Q: What does r2SCAN give for monoclinic Hf2Ti2C3 (C2/m)?
A: The net spin moment is 0.0 Bohr magnetons per atom.

Q: What does r2SCAN+rVV10 give for KLaHf2S6 (Pmc21)?
A: The volume per atom is 23 Å³ per atom.

Task: estimate the r2SCAN+rVV10 result for rhombohedral LaGe30MoTe32 (R3m).
Answer: volume per atom 27 Å³ per atom

Q: What does r2SCAN+rVV10 give for K3TbBr6 (P21/c)?
A: The bulk modulus K is 16 GPa.

Task: estimate the r2SCAN+U result for Ba4Mn4MoO3(PO4)(P2O7)3 (P1).
Answer: computed E_gap with SO coupling 2.06 eV

Task: estimate the r2SCAN result for the (241) surface of monoclinic Cs4Na2Li2Cu2Ga2Se5S3 (C2) (remark: may be polar).
Answer: γ_surf 0.3 J/m²

Task: estimate the r2SCAN result for Tb4Al13 (Im-3m).
Answer: modulus of rigidity (G) 40 GPa and Young's modulus of elasticity 103 GPa

Task: estimate the r2SCAN result for orthorhombic Ca2PtSi (Cmcm).
Answer: ρ 5.76 g/cc, energy above the lowest-energy combination of other phases 66 meV per atom, energy of cohesion 4.47 eV atom⁻¹ and density of states at the Fermi energy 0.23 per eV per atom

Task: estimate the r2SCAN result for monoclinic Ba7Ge4Te5 (Pm).
Answer: modulus of rigidity (G) 10 GPa and Young's modulus of elasticity 27 GPa

Q: What does r2SCAN+U+rVV10 give for the (001) surface of triclinic Cu15O16 (P-1)?
A: The γ_surf is 0.4 J/m².

Q: What does r2SCAN give for tetragonal LiAc2AgO4 (P4/mmm)?
A: The ΔEf is -2.6 eV atom⁻¹.

Q: What does r2SCAN give for monoclinic HfZrI8 (P2/c)?
A: The net spin moment is 0.0 Bohr magnetons per atom.

Q: What does PBEsol give for Ta36SnSi17C18 (P-6m2)?
A: The bulk modulus K is 236 GPa.

Task: estimate the r2SCAN result for the (110) surface of perovskite BiInO3 (Pna2_1).
Answer: IP 5.7 eV

Task: estimate the r2SCAN result for orthorhombic Na4MgMoN4 (I222).
Answer: ρ 3.02 g/cc, energy above the lowest-energy combination of other phases 53 meV per atom and energy of cohesion 3.60 eV atom⁻¹

Task: estimate the r2SCAN result for the (211) surface of tetragonal MgZr2Cu2 (P4/mbm).
Answer: γ_surf 1.7 J/m²

Task: estimate the r2SCAN result for hexagonal Cu5Al (P-62m).
Answer: bulk modulus K 155 GPa

Q: What does r2SCAN give for tetragonal Ba7HgTe7 (P4/nmm)?
A: The computed Eg is 1.4 eV.

Task: estimate the r2SCAN+rVV10 result for orthorhombic GaAl4Sb5 (Cmc2_1).
Answer: ΔEf -0.2 eV atom⁻¹

Task: estimate the r2SCAN+U result for monoclinic GeV2MoO10 (P2_1) (element: Li).
Answer: computed bandgap of the Li-filled structure 1.31 eV

Task: estimate the r2SCAN+rVV10 result for cubic K3AsO3 (P2_13).
Answer: self-trapping energy EST of a hole 0.95 eV and hole polaron level above the VBM 2.03 eV

Q: What does r2SCAN give for CoP (Pnma)?
A: The volume per atom is 11 Å³ per atom.
Experiment gives it a volume of 11.66 Å³/atom (diffraction).

Q: What does r2SCAN give for ThFe3Hg2 (P6/mmm)?
A: The computed Eg is 0.0 eV.

Q: What does r2SCAN give for Y8HfN11 (P4mm)?
A: The volume per atom is 15 Å³ per atom.